Computed values

crystal, space group, case, experiment, method, remark, result
CdSeO4, #216, at 1.5 GPa, -, DFT-LDA, -, volume per atom 26.0 Å³/atom
Fe2CoNi, #51, "(010) biaxial strain, ε = +1%", -, GGA-PBEsol, -, cell parameter a 5.008 angstrom; unit-cell parameter b 3.441 angstrom; unit-cell parameter c 10.03 angstrom; ρ_calc 8.812 g/cc; average nearest-neighbour interatomic distance 2.463 angstrom; min. Fe–1NN distance 2.459 angstrom
K2VNbO6, #123, -, -, SevenNet-0 (machine-learned potential), -, shear modulus (VRH average) 99.55 GPa; Young's modulus E in the Hill approximation 250.4 GPa; elastic constant C11 337.4 GPa; elastic constant C12 80.87 GPa; elastic constant C13 87.38 GPa; elastic constant C33 364.9 GPa
InGa3TeSe3, #156, "(0001) biaxial strain, ε = -1.5%", -, r2SCAN+rVV10, -, lowest zone-centre optic mode frequency (negative when imaginary) 17.51 cm-1
Cu3In5Sn3Sb, #38, -, -, DFT-LDA, -, volume per atom 22.7 Å³/atom
α-GaPO4, -, "under biaxial strain of +3.6% in the (0001) plane, other dimensions fixed", unstrained GaPO4 (P3121): band gap = 7.1 eV, PBE+D3, -, computed direct band gap 4.886 eV
ordered Ge0.75Sn0.25, #160, +3% axial strain along [11-20] at fixed cross-section, -, GGA-PBE, -, "near-Fermi-level density of states (DOS, window half-width ≈ 0.2 eV) 0.090 states/eV per atom; strain energy Es 6.830 meV per atom; applied uniaxial stress (σ > 0 for tension) 2.734 GPa"
MgZn2O3, P-3m1, -, -, GGA-PBEsol, -, energy relative to the Cm phase 25.49 meV per atom
KLiPb2Cl6, P4/mmm, -, -, GGA-PBE, -, average electron effective mass 0.28 m₀
HfZrTi4N6, #12, -, -, r2SCAN+SOC, -, "near-Fermi-level density of states (DOS, window half-width ≈ 0.4 eV) 0.370 states/eV per atom"
SrMn2Si2, #99, -, -, GGA-PBEsol, -, "near-Fermi-level density of states (DOS, window half-width ≈ 0.2 eV) 0.592 states/eV per atom; spin polarisation near the Fermi level -51.96 %; maximum site-projected spin moment 2.222 μ_B"
NaBiH6, #148, "(0001) biaxial strain, ε = +1.5%", -, GGA-PBE, doubtful, cell parameter a 5.161 angstrom; unit-cell parameter c 14.74 angstrom
HfCoGa, #189, "(10-10) biaxial strain, ε = -3%", -, DFT-LDA, -, computed Eg 0.00 eV
W3S4Se2, -, atomically thin sheet, -, MS2, doubtful, conduction band minimum below the vacuum level 3.45 eV
Al3As2Sb, #44, +1% [010] uniaxial strain, -, GGA-PBEsol, -, volume per atom 25.0 Å³/atom
In5BN6, #157, -, -, r²SCAN, -, computed Eg 0.42 eV